DFT results

Compound & Symmetry & Case & Method & Remark & Result & lab value \\
\hline
ZnTe & F-43m & - & DFT-LDA & - & K0 55 GPa & bulk modulus 51 GPa \\
Sr2ZrSnO6 & P4/mmm & - & optB88-vdW & - & computed smallest direct gap 3.134 eV & - \\
ScGe2SbTe5 & P3m1 & - & HSE03 & - & computed electronic band gap 0.56 eV & - \\
AlBNP & Cm & uniaxial strain ε = -0.5% along [001] & DFT (PBEsol) & - & computed electronic band gap 0.00 eV & - \\
open-framework Si (Si24) & Cmcm & - & DFT (PBE) & - & a 3.857 Å; length of lattice vector b 10.76 Å; unit-cell edge length c 12.76 Å; calculated density 2.113 g/cm3; average nearest-neighbor distance ⟨dNN⟩ 2.356 Å; shortest Si nearest-neighbour distance 2.351 Å & a = 3.815, b = 10.684, c = 12.628 Å (single crystal, 100 K, single-crystal X-ray diffraction, on the paper's own axes), density 2.163 g/cm³ (Si24) \\
AuCoPtSn & F-43m & - & MACE-MPA-0 (machine-learned potential) & - & lowest Γ-point phonon frequency excluding acoustic modes (imaginary reported as negative) 60.56 cm⁻¹ & - \\
ZnO & P42/mnm & - & DFT-LDA & - & computed smallest direct gap 1.047 eV & ZnO (wurtzite, P63mc): band gap 3.2 eV \\
delta-TiCu & P4/mmm & uniaxial strain ε = +3.6% along [100] & vdW-DF-cx & without LO-TO splitting & highest phonon wavenumber at q = 0 (without LO–TO splitting) 241 cm⁻¹ & - \\
CaF2 & Pmc21 & shear strain of +2.25% between the [100] and [010] directions & DFT (PBE) & - & lowest Γ-point phonon frequency excluding acoustic modes (imaginary reported as negative) 92.59 cm⁻¹; mean clamped-ion dielectric constant 2.240 & unstrained CaF2 (Fm-3m): electronic permittivity 2.056 (at visible frequencies) \\
VSeTe & - & sheet, +2% uniaxial strain along a shortest lattice vector & DFT (PBE) & - & maximum local spin moment 1.071 μB; ΔE vs. the undeformed cell 2.615 meV atom⁻¹; uniaxial membrane stress (negative in compression) 1.219 N/m & - \\
TiMoSTe3 & P3m1 & uniaxial strain ε = -2.25% along [0001] & DFT-LDA & - & ΔE vs. the undeformed cell 1.935 meV atom⁻¹; σ (uniaxial, tension positive) -1.160 GPa & - \\
Cs2PbCdCl6 & P4/mmm & +1% equibiaxial strain in (001), other strain components zero & WC & - & computed electronic band gap 1.21 eV & - \\